Calculations on tetragonal GaAlP2 (space group P-4m2) (biaxial ε_∥ = +1%, (001) plane) with GFN1-xTB (tight binding) yield a volume of 22.1 Å³/atom.
With PET-OMat-S+D3(BJ) (machine-learned potential), we obtain for rhombohedral VAl3O6 (space group R3) a volume of 9.1 Å³/atom.
Calculations on AlB2-type ZrB2 with PET-OMat-S (machine-learned potential) yield a volume of 10.3 Å³/atom. In experiments on it, the volume is 10.18 Å³/atom (diffraction).
Calculations on orthorhombic PbCl2 (biaxial ε_∥ = +4.5%, (001) plane) with PBEsol yield a volume of 26.8 Å³/atom. In the lab, unstrained PbCl2 (Pnma) shows a volume of 25.91 Å³/atom (diffraction).